Calculated properties

At the DFT (PBE) level, TaNb2V3N6 in Pm (-3% uniaxial strain along [010]) shows a DOS within ~0.4 eV of E_F of 0.160 states/eV per atom.

According to DFT (r2SCAN), Si2CGe in P3m1 (-1.2% uniaxial strain along [0001]) has a DOS within ~0.2 eV of E_F of 0.176 states/eV per atom, a mean Fermi speed of 4.475 10⁵ m/s, an E_strain of 2.128 meV per atom and a σ (uniaxial, tension positive) of -3.770 GPa.

According to DFT (PBEsol), Sc5AlN6 in No. 187 has a softest optical mode frequency at q = 0 (negative if unstable) of 140.3 cm-1, an average high-frequency dielectric constant of 7.418 and a n_avg (long-wavelength limit, mean over directions) of 2.724.

At the DFT (r2SCAN) level, a two-dimensional structure of silicon phosphide (biaxially strained in plane by +1%) shows an electron effective mass m* of 0.27 mₑ.

According to DFT (PBE), CuAl in No. 156 has a volume per atom of 13.9 Å3/atom. In experiments on CuAl (C2/m), the volume is 14.03 Å³/atom (diffraction).

According to DFT (PBE), a sheet of SnBiSbTe4 (+3% biaxial strain in its plane) has a calculated direct band gap of 0.825 eV.

At the GW (G0W0 from PBE) level, 3C-germanium carbide (ε_biax = -2% in the (001) plane) shows a calculated band-gap energy of 2.10 eV.

At the rigid-ion Morse (force field) level, Mg2ZnO3 in No. 47 (at 6 GPa) shows a volume per atom of 9.1 Å3/atom.